First-principles data

r2SCAN predicts that Ce2CoSi2 in C2/m has a D_calc of 6.53 g cm⁻³, an E_compound − E_competing phases of 53 meV/atom, a cohesive energy (E_coh) of 5.04 eV per atom and an electronic density of states at the Fermi level N(EF) of 0.91 per eV per atom.
HSE06 gives scheelite-type potassium tetraoxotechnetate(VII) a volume per atom of 17.7 A^3/atom. In experiments on KTcO4 (I41/a), the volume is 16.99 Å³/atom (diffraction).
r²SCAN+rVV10 predicts that Y5Al in C2/m has a shear elastic modulus of 29 GPa and an elastic modulus of 71 GPa.
phonons alone in r²SCAN, at 300 K predicts that SrAg2Si2 in I4/mmm has an electronic mean free path ℓ at T = 300 K calculated with r²SCAN of 15.4 nm.
r²SCAN+rVV10 predicts that ScVTe2O8 in P21/c has a D_calc of 4.87 g cm⁻³, an E_compound − E_competing phases of -6 meV/atom and a cohesive energy (E_coh) of 5.24 eV per atom. Experimentally, it has a density of 4.742 g/cm³ (calculated from unit cell).
r2SCAN gives gallium sesquitelluride in Cc an optical permittivity ε_opt of 9.57, a frequency of the lowest Γ-point optical mode of 40 cm-1 and a highest Γ-point phonon frequency including LO–TO splitting of 239 cm-1.
r2SCAN predicts that BaTm2NiO5 in Pnma has a volume per atom of 13.1 A^3/atom. Experimentally, BaTm2NiO5 (Pnma) has a volume of 13.37 Å³/atom (diffraction).
strained cells' levels (r²SCAN, without spin-orbit coupling) gives BiInS3 in P21/m (temperature: 600, bands: hse06, carriers: electrons, doping: 19) a deformation potential Ξ of the conduction band of 3.0 eV.
r2SCAN predicts that the (112) facet of Sr8Bi4OF2 in I4/mmm has a surface formation energy of 0.54 J m⁻².
r2SCAN gives Pd7Te in Fm-3m a ratio of the second-largest to the largest principal plasma energy of 1, an α_sol (flat surface) of 34 %, a light transmittance τv of a layer of thickness 10 nm under daylight illumination of 20 %, a localised surface plasmon Q factor (−ε1/ε2) for 633 nm light of 0.46, a reflectivity at 633 nm of 66 % and a variation of reflectance R with polarisation at 633 nm of 0 points.
HSE06 gives Ca4Sb2Te in I-42d a computed minimum vertical gap between the valence and conduction bands of 2.10 eV.
Meep, on r²SCAN predicts that Sc5Sb3 in P63/mcm has a polarization extinction ratio (PER) of the wire grid at 365 nm of 29.1 dB and a pass-axis transmittance of the wire grid at 365 nm of 65 %.